Simulation summary

Compound & Space group & expt. & Theory & Remark & Computed energy band gap [eV] \\
\hline
Cd1 Pb1 Se4 Si1 & Fdd2 & - & r2SCAN+rVV10 & - & 2.3 \\
B1 C24 N1 Si26 & Pm & - & hybrid DFT (HSE06) & - & 0.0 \\
As4 Ga2 Hg1 Si1 & I-42m & - & DFT (r2SCAN) & - & 0.5 \\
BaIn2O4 & Pna21 & BaIn2O4 (monoclinic, P21/c): band gap 2.8 eV (powder, diffuse reflectance) & r2SCANh & - & 3.0 \\
Bi1 F6 N1 O1 & Pa-3 & - & hybrid DFT (HSE06) & - & 5.0 \\
Al2 Li2 O9 Ta2 & P-3c1 & - & hybrid DFT (HSE06) & - & 5.3 \\
Cl5 Ga3 O1 & P-1 & - & hybrid DFT (HSE06) & - & 4.8 \\
Heusler Ru2TiSi & - & band gap 0.24 eV (polycrystal) & hybrid DFT (HSE06) & - & 0.7 \\
Bi1 Nd1 O1 S2 & P4/nmm & - & HSE06+D3 & 4f levels left out & 1.1 \\
O4 Tl2 V1 & P-3m1 & - & r2SCAN+U & - & 2.3 \\
Rb4Cu2HgO4 & Pmna & - & r2SCAN+U & - & 1.9 \\
La1 Te3 & Cmcm & band gap 0 eV (a metal, no gap) & vdW-DF3-opt2 & - & 0.0 \\
OsMo2Te4 & P-1 & - & hybrid DFT (HSE06) & - & 0.7 \\
Ge2 Mn1 O6 & P4_2/mnm & - & r2SCAN+U & - & 1.4 \\
B1 S1 & C2/m & B1 S1 (rhombohedral layered r-B1 S1, R-3m): band gap 3.1 eV (powder, 300 K, UV-visible absorption spectroscopy) & hybrid DFT (HSE06) & - & 3.4 \\
WO3 & Aea2 & WO3 (P21/c): band gap 2.8 eV (n-type) & hybrid DFT (HSE06) & - & 3.2 \\
2H-VTe2 & - & - & hybrid DFT (HSE06) & - & 0.5 \\
F6 Mg1 V2 & C2/m & - & DFT (r2SCAN) & - & 2.4 \\
LiBiSe2 & I41/amd & - & hybrid DFT (HSE06) & without spin-orbit coupling & 0.8 \\
Be1 Cd1 Te2 & P-4m2 & - & DD-r2SCANH with spin-orbit coupling & - & 2.4 \\
B1 C5 K1 & Pmm2 & - & GW (G0W0@r2SCAN) & - & 0.2 \\
Au1 Na1 O2 & P2_1/c & - & DFT (r2SCAN) & - & 2.0 \\
TlSbO2 & C2/c & - & hybrid DFT (HSE06) & - & 1.8 \\
Co1 O4 Rb2 & Pnma & - & r2SCAN+U & - & 0.5 \\